formula; space group; system; experiment; functional; volume [Å³ per atom]
Pb4SSe2Te; P4/mmm; under biaxial strain of -1% in the (001) plane; -; LDA; 27
BaSrLa2Zn4Si4; C2/m; -; -; PBEsol; 23
Co2NiAl3; P4/mmm; -; -; r2SCAN; 11
Sr2PtH4; I4/mmm; +2% biaxial strain in the (001) plane; -; vdW-DF3-opt1; 14
Ge; Ia-3; -; Ge (Fd-3m): volume 22.63 Å³/atom (298 K, diffraction); GFN1-xTB (tight binding); 23
NbAs2; C2/m; -1.5% biaxial strain in the (100) plane; unstrained NbAs2 (C2/m): volume 18.01 Å³/atom (295 K, diffraction); HISS+SOC; 17
Co2Al5; C2/m; -; Co2Al5 (P63/mmc): volume 13.67 Å³/atom (diffraction); rVV10; 13
LaThN2I; P21/m; external pressure of 3 GPa; -; HISS+SOC; 24